| formula | space group | case | method | result | experiment |
|---|---|---|---|---|---|
| AgTaCu2 | No. 187 | - | TM | density of states within about 0.2 eV of the Fermi level 0.544 states/eV per atom; mean Fermi velocity 5.298 10⁵ m/s | - |
| InNbO4 | P2/c | at 8 GPa | r2SCAN | volume 11.6 Å³/atom | InNbO4 (P2/c) at ambient pressure: volume = 11.96 Å³/atom (diffraction) |
| TlRbHgTe | No. 216 | - | TASK | onset of strong absorption (10 per μm) 2.418 eV; reflectance at 589 nm 26.71 %; refractive index at 589 nm 3.139; extinction coefficient at 589 nm 0.006; refractive index at 193 nm 1.381; extinction coefficient at 193 nm 1.821 | - |
| Ca2BiBr | No. 166 | - | HSE06 | density 4.580 g/cm³; mean distance to the nearest neighbour 3.174 Å; lattice constant a 4.640 Å; lattice constant c 21.52 Å; mean distance from the Br site to its 6 nearest neighbours 3.337 Å | - |
| Ta3AlC2 | P63/mmc | at 4 GPa | PBEsol | volume 12.8 Å³/atom | Ta3AlC2 (P63/mmc) at ambient pressure: volume = 13.18 Å³/atom (293 K, diffraction) |
| B2 TiRu | No. 221 | uniaxial [111] strain of -4.5%, laterally clamped | r2SCAN | mean distance to the nearest neighbour 2.536 Å; shortest distance from Ti to its first shell of neighbours 2.536 Å; longest distance from Ti to its first shell of neighbours 2.643 Å | - |
| Al5N2P3 | Imm2 | on the lattice of Al5N2As3 | evGW0@r2SCAN | computed smallest direct gap 1.278 eV | - |
| VRu2Si | No. 123 | - | PBEsol | elastic Debye temperature 538.6 K | - |